{"formula": "Ag2GaBO4", "sg": "I-4", "case": "Ni substituting for Ag (site 2 of 2), 12.5% Ni", "xc": "DFT-HSE06", "theoretical energy of the lowest unoccupied state relative to the highest occupied state [eV]": 1.010, "total magnetic moment per cell [μ_B]": 1, "maximum local spin moment [μ_B]": 1.011}
{"formula": "(010) Sn2GaNb5 surface", "sg": "#15", "case": "10.6 Å film", "xc": "DFT-HSE06", "density of electronic states g(E) within roughly 0.2 eV on either side of the Fermi level [states/eV per atom]": 0.663}
{"formula": "WC-type VN", "sg": "P-6m2", "xc": "PET-MAD-S 1.6 (machine-learned potential)", "average volume per atom [Å³ per atom]": 9, "experiment": "VN (Fm-3m): volume = 8.79 Å³/atom (diffraction)"}
{"formula": "NaBH3", "sg": "P-1", "case": "(010) surface, 12.7 Å film", "xc": "DFT (LDA)", "CBM depth below vacuum [eV]": 0.6}